DFT results

formula; symmetry; system; experiment; theory; remark; result
Au2In2BiSb; P-4m2; biaxially strained by +2% in the (001) plane; -; DFT (r2SCAN); -; calculated energy band gap 0.00 eV
Zr2CoIr3In2; C222; -; -; r2SCAN+rVV10; -; calculated energy band gap 0.00 eV
RbNaMgO2; C2/c; biaxially strained by +1.5% in the (001) plane; -; GW (G₀W₀@HSE06); -; calculated energy band gap 5.34 eV
Rb2ZrBr6; Fm-3m; -; -; r2SCAN+D3(BJ); -; mean atomic volume 33.4 Å3/atom
Ni2SiO4; Fd-3m; +1.5% biaxial strain in the (111) plane; unstrained Ni2SiO4 (Fd-3m): volume 9.30 Å³/atom (296 K, diffraction); PET-OMat-S (machine-learned potential); -; mean atomic volume 9.7 Å3/atom
MgScCu4; F-43m; -; -; MS-B86bl; -; N(E) within ~0.2 eV of EF 0.505 states/eV per atom
Zr2NbIr2; Immm; -; -; DFT (r2SCAN); without LO-TO splitting; highest phonon wavenumber at q = 0 (without LO–TO splitting) 233 cm⁻¹
HfSi5C6; R3; biaxially strained by +1.5% in the (0001) plane; -; GFN1-xTB (tight binding); -; "strain energy 6.320 meV atom⁻¹; average in-plane stress (tensile positive) 5.498 GPa"
Sc6Ga2N; Fm-3m; biaxially strained by +0.5% in the (001) plane; -; DFT (r2SCAN); -; room-temperature resistivity 76.2 uOhm cm
Sr2CoAuN; P4/mmm; -; -; DFT-LDA; -; formation energy -0.76 eV/atom
Li2CdThTe4; P2/m; -; -; CAM-B3LYP; -; mean atomic volume 30.0 Å3/atom
W2RuCu; Cmmm; -; -; DFT (PBEsol); -; formation energy 0.19 eV/atom
Zn4AuCu; P4/mmm; lattice parameters set to Pd4AuCu values; -; hybrid DFT (HSE06); -; N(E) within ~0.2 eV of EF 0.210 states/eV per atom
Al2PAs; P21/m; -; -; PET-OMAD-S (machine-learned potential); -; mean atomic volume 22.4 Å3/atom
AgCuGa2O4; P-6m2; -; -; mBEEF; -; formation energy -1.47 eV/atom
AgIn3Sb2Te2; P-4m2; -; -; DFT (r2SCAN); -; formation energy -0.30 eV/atom
In3AlO6; P-6m2; under uniaxial strain of +1.6% in the [11-20] direction, other dimensions fixed; -; GW (G₀W₀@HSE06); -; calculated energy band gap 3.20 eV
CrFe2Ir9; P-3m1; -; -; PBEsol+SOC; -; calculated energy band gap 0.00 eV
Ba4PoTe3; Pm-3m; biaxially strained by +0.8% in the (001) plane; -; DFT (r2SCAN); -; "lowest zone-centre optic mode frequency (negative when imaginary) 38.23 cm⁻¹; mean clamped-ion dielectric constant 5.432; directionally averaged long-wavelength refractive index 2.331"
ZnHfO3; R3c; +1.5% [1-100] uniaxial strain; -; DFT-LDA; -; calculated direct band gap 3.455 eV
Cd2HgZnSe4; Cm; biaxially strained by -0.8% in the (001) plane; -; hybrid DFT (HSE06); -; "maximum first-shell bond length around mercury 2.658 Å; relative change in the (001) interplanar spacing 0.919 %"
Sr2RhGa; R3m; -; -; hybrid DFT (HSE06); -; formation energy -0.54 eV/atom
OsO2; P42/mnm; -; -; DFT (r2SCAN); -; calculated energy band gap 0.00 eV
GaAl3P3Sb; Cm; -; -; r2SCAN+SOC; -; mean atomic volume 22.5 Å3/atom